compound; symmetry; expt.; functional; volume [Å³/atom]
KZnP; P-6m2, no. 187; KZnP (P63/mmc): volume 24.48 Å³/atom (diffraction); GGA-PBEsol; 23.8